Calculated properties

Within DFT (PBEsol), Lu-substituted AlN in the layered hexagonal phase, kept flat, with Lu at 16.7% cation-site occupancy (+3% biaxial strain relative to the wurtzite phase's (0001) plane, one Al40Lu8N48 SQS cell) (remark: not checked against measurements) is found to have a lattice constant a of 3.311 Å and a lattice constant c of 4.402 Å.
Within r²SCAN+rVV10, TiO2 (rutile phase, 16-f.u. supercell, 1 Ti replaced with Si) (stress-free, space group Fmmm, the ideal rutile cell's axes a ≤ b) (remark: not checked against measurements) is found to have a lattice constant a of 4.559 Å, a lattice constant b of 4.559 Å, a lattice constant c of 2.937 Å, a volume per formula unit of 30.53 Å³ and a largest deviation of a cell angle from 90° of 0.1 degrees.
wurtzite AlN with Sr on 4.17% of the cation sites and Ge on 4.17% of the cation sites (stress-free, one quasi-random Al44Sr2Ge2N48 cell) was studied in DFT (LDA) (remark: not checked against measurements), where its lattice constant a equals 3.122 Å and its lattice constant c equals 4.998 Å.
magnesium-doped wurtzite ZnO (50% of cation sites) ((0001) growth plane, +2% biaxial strain, disorder represented by a single quasi-random Zn24Mg24O48 supercell) was studied in DFT (r2SCAN) (remark: not checked against measurements), where its lattice constant a equals 3.319 Å and its lattice constant c equals 5.019 Å.
Within DFT (PBEsol), Mg-Zr co-doped wurtzite GaN with 16.7% Mg and 16.7% Zr on the cation sites ((0001) growth plane, +2% biaxial strain, disorder represented by a single quasi-random Ga32Mg8Zr8N48 supercell) (remark: not checked against measurements) is found to have a lattice constant a of 3.355 Å and a lattice constant c of 5.115 Å.
Within DFT (r2SCAN), BaPd2P2 in P4/mmm is found to have a lattice constant a of 4.274 Å and a lattice constant c of 5.727 Å. Experimentally, it has a = 4.256, c = 5.647 Å (CeMg2Si2 type, powder).
Within hybrid DFT (HSE06), scandium-doped wurtzite GaN (58.3% of cation sites) (zero pressure, one Sc28Ga20N48 SQS) is found to have a lattice constant a of 3.443 Å and a lattice constant c of 4.994 Å.
Within DFT (r2SCAN), Zn-Si co-doped wurtzite AlN with 16.7% Zn and 16.7% Si on the cation sites ((0001) growth plane, -2% biaxial strain, disorder represented by a single quasi-random Al32Zn8Si8N48 supercell) (remark: not checked against measurements) is found to have a lattice constant a of 3.040 Å and a lattice constant c of 5.058 Å.
layered hexagonal (held flat) Al0.67Sc0.33N with Lu on 8.33% of the cation sites (stress-free, one quasi-random Al28Sc16Lu4N48 cell) was studied in DFT (LDA) (remark: not checked against measurements), where its lattice constant a equals 3.453 Å and its lattice constant c equals 4.296 Å.
Within DFT (LDA), polar orthorhombic ZrO2 (space group 29) with cation-site Yb at 6.25% and compensating O vacancies on 1.56% of the O sublattice (zero pressure, one Zr30Yb2O63 SQS) (remark: not checked against measurements) is found to have a lattice constant a of 5.217 Å, a lattice constant b of 5.028 Å and a lattice constant c of 5.055 Å.
Ta-doped rutile TiO2 (4 Ta on Ti sites and 1 Ti vacancy per 12 formula units) (lowest arrangement found, stress-free, space group Pmmm, the ideal rutile cell's axes a ≤ b) was studied in DFT (LDA) (remark: not checked against measurements; the rutile cell can't hold a distortion that may lower it), where its lattice constant a equals 4.625 Å, its lattice constant b equals 4.625 Å, its lattice constant c equals 2.970 Å and its volume per formula unit equals 31.77 Å³.
wurtzite GaN with Ca on 4.17% of the cation sites and Ta on 2.08% of the cation sites (stress-free, one quasi-random Ga45Ca2TaN48 cell) was studied in DFT (PBEsol) (remark: not checked against measurements), where its lattice constant a equals 3.213 Å and its lattice constant c equals 5.213 Å.
Within r²SCAN+rVV10, magnesium-doped wurtzite ZnO (33.3% of cation sites) ((0001) growth plane, +2% biaxial strain, disorder represented by a single quasi-random Zn32Mg16O48 supercell) (remark: not checked against measurements) is found to have a lattice constant a of 3.304 Å and a lattice constant c of 5.031 Å.
Within DFT (LDA), layered hexagonal AlN (layers constrained to be planar) co-doped with 8.33% Hf on the cation sublattice and 8.33% C on the anion sublattice (zero pressure, one Al44Hf4C4N44 SQS) (remark: not checked against measurements) is found to have a lattice constant a of 3.320 Å and a lattice constant c of 4.195 Å.
Within DFT (PBEsol), YPd in Cmcm is found to have a lattice constant a of 3.6747 Å, a lattice constant b of 10.3929 Å and a lattice constant c of 4.5214 Å.
Within DFT (r2SCAN), gadolinium-doped wurtzite Al0.83Sc0.17N (12.5% of cation sites) (zero pressure, one Al34Sc8Gd6N48 SQS) (remark: not checked against measurements) is found to have a lattice constant a of 3.285 Å and a lattice constant c of 5.085 Å.
TiO2 (rutile phase, 8-f.u. supercell, 3 Ti replaced with Ce) (single quasi-random cell, stress σ = 0, SG C2, a ≤ b (ideal rutile axes)) was studied in DFT (LDA) (remark: not checked against measurements), where its lattice constant a equals 4.781 Å, its lattice constant b equals 4.781 Å, its lattice constant c equals 3.152 Å, its volume per formula unit equals 35.98 Å³ and its largest deviation of a cell angle from 90° equals 2.9 degrees.
layered hexagonal AlN (layers constrained to be planar) co-doped with 2.08% Zn on the cation sublattice and 2.08% O on the anion sublattice (zero pressure, one Al47ZnN47O SQS) was studied in DFT (PBEsol) (remark: not checked against measurements), where its lattice constant a equals 3.303 Å and its lattice constant c equals 4.151 Å.
Within r²SCAN+rVV10, TiO2:Dy (rutile, 2 Dy_Ti + 1 V_O in 12 f.u.) (most stable ordering identified (P1), optimized at zero stress, undistorted rutile axes labeled so that a ≤ b) (remark: not checked against measurements; the rutile cell is partly reconstructed; the rutile cell can't hold a distortion that may lower it) is found to have a lattice constant a of 4.670 Å, a lattice constant b of 4.681 Å, a lattice constant c of 3.086 Å, a volume per formula unit of 33.64 Å³ and a largest deviation of a cell angle from 90° of 4.3 degrees.
wurtzite Al0.67Sc0.33N with Mg on 18.8% of the cation sites and compensating vacancies on 6.25% of the N sites (zero pressure, one Al23Sc16Mg9N45 SQS) was studied in DFT (r2SCAN) (remark: not checked against measurements), where its lattice constant a equals 3.355 Å and its lattice constant c equals 5.032 Å.
Within DFT (LDA), perovskite (BaZrO3)_8 containing 4 substitutional Ca at Ba positions (single quasirandom supercell, fully relaxed at zero pressure, Pm phase, pseudocubic lattice parameters a ≤ b ≤ c) (remark: not checked against measurements) is found to have a lattice constant a of 4.058 Å, a lattice constant b of 4.060 Å, a lattice constant c of 4.069 Å and a volume per formula unit of 67.04 Å³.
the wurtzite polymorph of AlN ((0001) film, +3% epitaxial strain) was studied in r²SCAN+rVV10 (remark: not checked against measurements), where its lattice constant a equals 3.197 Å and its lattice constant c equals 4.882 Å.
Within DFT (r2SCAN), L21 Ni2VGa (remark: the lattice has imaginary phonons at 295 K in one or more functionals) is found to have a lattice constant a of 5.741 Å. As measured, it has a = 5.806 Å (diffraction).
Within DFT (r2SCAN), wurtzite Al0.75Sc0.25N with Ga on 8.33% of the cation sites ((0001) film at 0% biaxial strain, one quasi-random Al32Sc12Ga4N48 cell) (remark: not checked against measurements) is found to have a lattice constant a of 3.227 Å and a lattice constant c of 5.038 Å.
In-substituted Al0.83Sc0.17N in the layered hexagonal phase, kept flat, with In at 4.17% cation-site occupancy (zero pressure, one Al38Sc8In2N48 SQS) was studied in r²SCAN+rVV10 (remark: not checked against measurements), where its lattice constant a equals 3.376 Å and its lattice constant c equals 4.259 Å.
Within DFT (r2SCAN), AlN:Zn,Ti (16.7 and 16.7 cat%, respectively), layered hexagonal structure with the layers fixed flat (zero pressure, one Al32Zn8Ti8N48 SQS) (remark: not checked against measurements) is found to have a lattice constant a of 3.346 Å and a lattice constant c of 4.248 Å.
Ge-doped polar orthorhombic Hf0.5Zr0.5O2 (Pca2₁) with Ge on 6.25% of cation sites ((111) growth plane, -1% biaxial strain, disorder represented by a single quasi-random Hf15Zr15Ge2O64 supercell) was studied in DFT (r2SCAN) (remark: not checked against measurements), where its lattice constant a equals 5.286 Å, its lattice constant b equals 5.006 Å and its lattice constant c equals 5.046 Å.
Within r²SCAN+rVV10, polar orthorhombic Hf0.5Zr0.5O2 (space group 29) with cation-site Ba at 3.12% and compensating O vacancies on 1.56% of the O sublattice ((001) growth plane, -3% biaxial strain, disorder represented by a single quasi-random Zr16Hf15BaO63 supercell) (remark: not checked against measurements) is found to have a lattice constant a of 5.114 Å, a lattice constant b of 4.891 Å and a lattice constant c of 5.196 Å.
Si-doped polar orthorhombic HfO2 (Pca2₁) with Si on 6.25% of cation sites ((111) growth plane, 0% biaxial strain, disorder represented by a single quasi-random Hf30Si2O64 supercell) was studied in DFT (r2SCAN) (remark: not checked against measurements), where its lattice constant a equals 5.309 Å, its lattice constant b equals 4.991 Å and its lattice constant c equals 5.025 Å.
CaPt5 in P6/mmm was studied in DFT (r2SCAN), where its lattice constant a equals 5.3513 Å and its lattice constant c equals 4.3885 Å. Experimentally, it has a = 5.322, c = 4.368 Å.
Within DFT (r2SCAN), Au3Zn in Cmce (axis convention c < b < a) is found to have a lattice constant a of 16.653 Å, a lattice constant b of 5.660 Å and a lattice constant c of 5.644 Å. In experiments on it, a = 16.65, b = 5.585, c = 5.594 Å (diffraction, on the paper's own axes).
Cu3Au-type PdCu3 was studied in DFT (r2SCAN), where its lattice constant a equals 3.6723 Å. As measured, it has a = 3.722 Å (L1_2).